In2GaP3 (space group I-4m2, #119) by GGA-PBEsol → E_f -0.25 eV atom⁻¹
Ta2NbC3 (space group P-3m1, #164), at 6 GPa by GGA-PBE → relative volume variation -1.812 %
Pb2HfSnO6 (space group Pmm2, #25) by GGA-PBEsol → E_f -2.07 eV atom⁻¹
Mn5Co3N2 (space group Pmm2, #25), +3.6% shear strain between [010] and [100] by DFT-LDA (remark: doubtful) → average nearest-neighbor distance 1.958 Å, shortest N–neighbor distance in the first coordination shell 1.810 Å, longest N–X distance (X = first-shell neighbor) 1.851 Å
L12 ScPt3 (space group Pm-3m, #221) by r²SCAN → second-order elastic constant C44 123.3 GPa, polycrystalline Poisson's ratio ν (Hill average) 0.301, aggregate compressional wave velocity V_P 4.627 km/s, polycrystalline transverse sound velocity 2.469 km/s, θ_D from the mean sound velocity 327.2 K
Ir4Ni4Ge3Si5 (space group Pm, #6) by RPBE (remark: doubtful: it includes the strain energy of another functional's geometry) → E_f -0.45 eV atom⁻¹
Ba2LaTi3O9 (space group P-3m1, #164) by PET-OMat-S (machine-learned potential) → second-order elastic constant C44 88.94 GPa, polycrystalline Poisson's ratio ν (Hill average) 0.264, aggregate compressional wave velocity V_P 6.998 km/s, polycrystalline transverse sound velocity 3.960 km/s, θ_D from the mean sound velocity 559.3 K
ZrNbTi2O8 (space group C222) by GGA-PBE → net magnetic moment μ 0.05 Bohr magnetons per atom
TaMoS2Se2 (space group P-6m2, #187) by rev-vdW-DF2 → DOS within ~0.2 eV of E_F 0.452 states/eV per atom, modulus of rigidity (Hill average) 31.60 GPa, Hill-averaged Young's modulus 79.36 GPa, second-order elastic constant C11 188.1 GPa, second-order elastic constant C12 51.92 GPa, second-order elastic constant C13 12.40 GPa
Ti3Ag (space group Pm-3m, #221) by EAM (force field) → cell volume per atom 18.0 Å³ per atom; vs expt.: Ti3Ag (P4/mmm): volume 17.31 Å³/atom (diffraction)
Ag2In3 (space group C2/m) by SevenNet-0 (machine-learned potential) → modulus of rigidity (Hill average) 4.02 GPa, Hill-averaged Young's modulus 11.76 GPa, polycrystalline Poisson's ratio ν (Hill average) 0.461, aggregate compressional wave velocity V_P 2.613 km/s, polycrystalline transverse sound velocity 0.703 km/s, θ_D from the mean sound velocity 84.13 K
Ge2SSe (space group Pmn21, #31), +2.4% biaxial strain in the (010) plane, other dimensions held by HSE06@PBE → theoretical lowest direct bandgap 1.630 eV; vs expt.: unstrained Ge2SSe (alloy, Pnma): smallest direct gap 1.38 eV (polarised absorption and photoreflectance)
WMoS4 (space group P-3m1, #164), -2% biaxial strain in the (0001) plane by CHGNet 0.3.0+D3(BJ) (machine-learned potential) → cell volume per atom 17.2 Å³ per atom
CsLuZr2O6 (space group Amm2, #38), at 1.5 GPa by r²SCAN → a-axis lattice constant 8.264 Å, length of lattice vector b 5.829 Å, c lattice constant 6.013 Å, theoretical density 6.723 g/cm3, average nearest-neighbor distance 2.147 Å, ⟨d_NN⟩ (Zr site, 4-fold coordination) 2.059 Å
MnCo2Pd (space group Pmm2, #25), on the lattice of MnCo2Ni by GGA-PBEsol → net magnetic moment μ 1.17 Bohr magnetons per atom
WMoSe4, 2D sheet by WC → VBM depth below vacuum 5.25 eV